Simulation summary

formula, symmetry, system, method, result, measured
stibiocolumbite (NbSbO4), -, -, B3LYP, computed electronic band gap 4.1 eV, "band gap = 3.1 eV (powder, diffuse reflectance)"
In6S7, P2_1/m, -, DFT-LDA, formation energy from the elements -0.6 eV per atom, -
γ-Ni2SiO4, -, -, BEEF-vdW, local spin moment on Ni 1.58 Bohr magnetons, "Ni2SiO4 (Pnma): ordered moment = 2.03 μB (for Ni, 2 K, neutron powder diffraction)"
A15 Ti3Ir, -, -, DFT-LDA, cell volume per atom 15 Å³/atom, volume = 15.64 Å³/atom (diffraction)
zinc-blende CdTe, F-43m, geometry optimized at the r²SCAN+rVV10 level, r2SCAN0, computed electronic band gap 2.5 eV, band gap = 1.49 eV (300 K)
GaF3, R-3c, on the r2SCAN structure, B3LYP, computed minimum vertical gap between the valence and conduction bands 7.91 eV, band gap = 9.8 eV
B20 CoSi, P213, -, r2SCAN+rVV10, cell volume per atom 10 Å³/atom, -
trirutile CoTa2O6, -, -, B3LYP, unit-cell edge length a 4.786 angstrom; lattice parameter c 9.223 angstrom, "a = 4.737, c = 9.176 Å (trirutile, 300 K, powder XRD Rietveld refinement)"